Computed values

Compound  Symmetry  Method  Remark  Result  lab value
HfCrSb2  P-3m1  AM05  not the ground state  total magnetic moment per atom 0.7 μB per atom  -
Pd3Cu  Pmmm  DFT (PBEsol)  -  calculated band gap Eg 0.0 eV  -
Na2SbNbO6  P4/mmm  MACE-MPA-0 (machine-learned potential)  -  average volume per atom 13 Å³/atom  -
ZrSiO4  Cmmm  r2SCAN meta-GGA  -  average volume per atom 10 Å³/atom  ZrSiO4 (I41/amd): volume = 10.90 Å³/atom (diffraction)